{"compound": "ZnCo2Nb", "space_group": "Fm-3m", "system": "(001) biaxial strain, ε = +2.4%", "method": "r2SCAN", "total magnetic moment per atom [μ_B/atom]": 0.3}
{"compound": "Ni2Cr", "space_group": "P63/mmc", "method": "PBEsol+SOC", "remark": "doubtful", "total magnetic moment per atom [μ_B/atom]": 0.0}
{"compound": "hexagonal gallium(III) sulfide", "method": "PBEsol", "mean atomic volume [A^3/atom]": 21, "expt.": "Ga2S3 (Cc): volume 21.34 Å³/atom (294 K, diffraction)"}
{"compound": "wurtzite InP", "space_group": "P63mc", "system": "-0.75% uniaxial strain along [1-100]", "method": "GFN1-xTB (tight binding)", "mean atomic volume [A^3/atom]": 27, "expt.": "unstrained InP (F-43m): volume 25.27 Å³/atom (diffraction)"}
{"compound": "CuRuTi2", "space_group": "Fm-3m", "method": "LDA", "softest optical mode frequency at q = 0 (negative if unstable) [cm⁻¹]": 146.0}
{"compound": "SnZn2Al3", "space_group": "P4/mmm", "method": "LDA", "density of states within about 0.2 eV of the Fermi energy [states/eV per atom]": 0.435}
{"compound": "TiPtCu2", "space_group": "P4/mmm", "method": "LAK", "density of states within about 0.2 eV of the Fermi energy [states/eV per atom]": 1.215, "Fermi velocity averaged over the Fermi surface [10⁵ m/s]": 2.609}
{"compound": "ordered Ba0.5Sr0.5WO4", "space_group": "I-4", "method": "LDA", "bulk modulus B_0 [GPa]": 78}